Ga2NiS4, freestanding sheet; PBEsol+U; maximum local spin moment: 1.576 μB
Ga2NbSbO8 in Cm, neutral Ga vacancy (site 2 of 2), 36-atom cell; PBEsol; maximum local spin moment: 0.821 μB
IrK4O4 in I4/m, #87, (100)-oriented surface, 15.6 Å thick film; r2SCAN+D3(BJ)-ATM; maximum local spin moment: 1.165 μB
CrCuS2 in R3m, #160; PBEsol+U; maximum local spin moment: 2.880 μB; vs measured: ordered moment 2.37 μB (for Cr, by neutron diffraction)
VCrO4 in I41md, #109, (110)-oriented surface, 4.6 Å thick film; PBE; maximum local spin moment: 2.625 μB
wurtzite AlN in P63mc, #186, C on the N site (C(N)), +0.75% (0001) epitaxial strain, dopant fraction 1/18; PBE+D3; maximum local spin moment: 0.176 μB
bunsenite (NiO), (001)-oriented surface, 6.3 Å thick film; PBE (remark: not the ground state); maximum local spin moment: 1.331 μB
Nb2CoO6 in C2/m, #12; PW91+U; maximum local spin moment: 2.747 μB
Ce4IrRuFe2Si4 in I-42m; PBEsol; maximum local spin moment: 0.460 μB; ΔH_mix relative to Ce2RuFeSi2 (P-4m2) and Ce2IrFeSi2 (P-4m2): 1.843 meV atom⁻¹
Cu2BaB2O6 in I4/mcm, #140; SCAN (remark: not the ground state); maximum local spin moment: 0.654 μB
MgTe in P6422, neutral Mg vacancy, 24-atom cell; LDA; maximum local spin moment: 0.001 μB
CrOCl in Pmmn; HSE06; maximum local spin moment: 2.909 μB
NiO8Cl2 in R-3, #148; rev-vdW-DF2; maximum local spin moment: 1.585 μB
Cr2FeAuTe6 in R3, #146; HSE06; maximum local spin moment: 3.599 μB
cubic perovskite KNiF3 in Pm-3m; WC (remark: not the ground state); maximum local spin moment: 1.685 μB; vs measured: ordered moment 2.2 μB (perovskite, for Ni)
Ti2NiCoO6 in R3, #146; PBEsol+U (remark: not the ground state); maximum local spin moment: 2.692 μB
NaNbO3 in R3c, N substituting for O, 1 in 18; PBE (remark: doubtful); maximum local spin moment: 0.513 μB
calcite-type CoCO3; optB88-vdW (remark: not the ground state); maximum local spin moment: 2.605 μB
cubic SrTiO3 in Pm-3m, neutral Sr vacancy, 40-atom cell; RPBE; maximum local spin moment: 0.000 μB
TiAlGa2O6 in R3; PBEsol; maximum local spin moment: 0.828 μB; ΔH_mix relative to TiAl3O6 (R3) and TiGa3O6 (R3): 4.221 meV atom⁻¹
CrAlO2Cl2 in Pmm2; rVV10; maximum local spin moment: 2.356 μB
CdMgTe2 in P-4m2, #115, Bi on the Mg site (Bi(Mg)), 1/8 substitution; PBE; maximum local spin moment: 0.396 μB
cubic Co3O4; PBEsol; maximum local spin moment: 2.176 μB; vs measured: ordered moment 3.26 μB (spinel, for Co, 4.2 K, Co2+ on tetrahedral A sites)
Al6P5N in P31m, #157, neutral P vacancy defect (Vac(P)) (site 2 of 2), simulation box of 36 atoms; HSE06; maximum local spin moment: 0.051 μB
HfSiC2, (11-20) film, about 10 Å thick (on the ordered crystal's own axes), with V for the outermost Hf; vdW-DF-cx; maximum local spin moment: 0.811 μB
β-TiCl3 in P63/mcm; LDA (remark: doubtful: the k-mesh, or the interpolation on it, may be too coarse); maximum local spin moment: 0.036 μB
Mn2Cd3Te5 in Cm, #8; PBE; maximum local spin moment: 4.338 μB
GeCrTe3, freestanding sheet; PBE+U; maximum local spin moment: 3.560 μB
CuZn2CdMg2O6 in Cm, #8; PBE; maximum local spin moment: 0.583 μB; ΔH_mix relative to Mg2CdZn3O6 (Cm) and Mg2CdCu3O6 (Cm): 12.34 meV atom⁻¹
SrMnO3 in P63/mmc; LDA+U (remark: not the ground state); maximum local spin moment: 2.935 μB; vs measured: SrMnO3 (cubic, Pm-3m): ordered moment 2.6 μB (for Mn, 77 K)
CoNiO2 in R-3m; PBE+U (remark: not the ground state); maximum local spin moment: 2.657 μB
CoZnBr4, freestanding sheet; HSE06; maximum local spin moment: 2.632 μB